First-principles data

crystal  symmetry  system  method  remark  result  measured
Ga3AlP2Sb2  R3m  -2.4% uniaxial strain along [11-20]  r2SCAN  without LO-TO splitting  highest optical phonon frequency at Γ 434 cm-1  -
FeGeN₂  P6₃/mmc, no. 194  -  HSE06  -  D(E) averaged from about 0.2 eV below to about 0.2 eV above EF 0.174 states/eV per atom; spin polarization ratio near the Fermi energy -6.45 %; largest atomic spin magnetic moment 2.032 Bohr magnetons  -
cubic NbBaO₃  -  at 10 GPa  WC  -  V/N 13.0 Å^3/atom  NbBaO3 (Pm-3m) at ambient pressure: volume = 13.18 Å³/atom (diffraction)
PdRuSi  F4̄3m, no. 216  -  HSE06  -  D(E) averaged from about 0.2 eV below to about 0.2 eV above EF 0.542 states/eV per atom; ⟨vF⟩ 6.697 10⁵ m/s  -
AgPtHf₄  P4/mmm, no. 123  -  MACE-MPA-0 (machine-learned potential)  -  arithmetic mean of the Voigt and Reuss shear moduli 54.01 GPa; Young's modulus (Voigt–Reuss–Hill average) 143.5 GPa; C11 223.3 GPa; C12 92.83 GPa; C13 124.0 GPa; C33 146.6 GPa  -
BaAuNaSe₂  P2/c, no. 13  -  DSH+SOC  -  theoretical minimum direct band gap 3.782 eV  -
Co₇Ge  Fm3̄m, no. 225  -  PBEsol  without LO-TO splitting  highest optical phonon frequency at Γ 293 cm-1  -
In4Al2AsBi5  P3m1  -  PBEsol  without LO-TO splitting  highest optical phonon frequency at Γ 274 cm-1  -
NbSr₂O₄  I4/mmm, no. 139  at 20 GPa  HISS  -  D(E) averaged from about 0.2 eV below to about 0.2 eV above EF 0.230 states/eV per atom  -
ilmenite-type NiMnO₃  -  -1% biaxial strain in the (0001) plane  optB88-vdW+U  -  magnetic moment 0.20 μB per atom  unstrained NiMnO3 (ilmenite, R-3): saturation moment per atom = 0.14 μB (approximate, per formula unit)
AlGe₂Sb  I4̄2d, no. 122  -  optB86b-vdW  -  V/N 27.1 Å^3/atom  -
In₂CdSiAs₄  I4̄2m, no. 121  -  HISS+SOC  -  theoretical minimum direct band gap 1.284 eV; hole conductivity effective mass (directional harmonic mean) 0.172 mₑ  -
TaK₃S₂Se₂  Fmm2, no. 42  -  AM05  doubtful: it includes the strain energy of another functional's geometry  ΔHf -1.14 eV per atom  -
CMo₂  P3̄m1, no. 164  -  PET-OMAD-S (machine-learned potential)  -  lowest zone-center optical phonon frequency (negative if imaginary) 169.3 cm-1  -
Ca3Mg2Cu2P4  P-3m1  -  HSE06  -  theoretical minimum direct band gap 2.037 eV; hole conductivity effective mass (directional harmonic mean) 0.228 mₑ; arithmetic mean of the Voigt and Reuss shear moduli 49.33 GPa; Young's modulus (Voigt–Reuss–Hill average) 119.2 GPa; C11 154.0 GPa; C12 44.18 GPa  -
NiMoGe  Imma, no. 74  -  r2SCAN  -  V/N 13.0 Å^3/atom  -
Mg2La4TlGaN2  I4/mmm  -  optPBE-vdW  -  ΔHf -0.79 eV per atom  -
Sc₂B₂AlN₅  R3m, no. 160  -  MACE-MPA-0 (machine-learned potential)  -  V/N 8.9 Å^3/atom  -
Mg₂SeS  Pmc2₁, no. 26  -  LDA  doubtful: it includes the strain energy of another functional's geometry  energy relative to the composition-weighted average of MgSe and MgS in their P63mc forms 3.972 meV/atom  -
InAl3S4  P63mc  -  PET-MAD-S 1.6+D3(BJ) (machine-learned potential)  -  bulk modulus B 37 GPa  -
chalcopyrite CdSiSb₂  -  -  PBEsol  -  C33 68.59 GPa; C44 32.55 GPa; VRH Poisson's ratio 0.296; polycrystalline P-wave velocity 3.958 km s⁻¹; aggregate shear-wave velocity VS 2.131 km s⁻¹; Debye temperature from elastic constants 228.3 K  -
ScTaTiFe3  I4/mmm  -  HSE06  -  ΔHf 0.13 eV per atom  -
SrCaLa2Au  P4/mmm  -  MACE-MPA-0 (machine-learned potential)  -  ΔHf -0.21 eV per atom  -
ZnPt₄La  P6̄m2, no. 187  -  PBEsol  -  ρ0λ within the basal plane 16.20 10⁻¹⁶ Ω m²; ρ0 × λ (∥ c) 9.654 10⁻¹⁶ Ω m²; VRH Poisson's ratio 0.351; polycrystalline P-wave velocity 4.144 km s⁻¹; aggregate shear-wave velocity VS 1.987 km s⁻¹; Debye temperature from elastic constants 253.4 K  -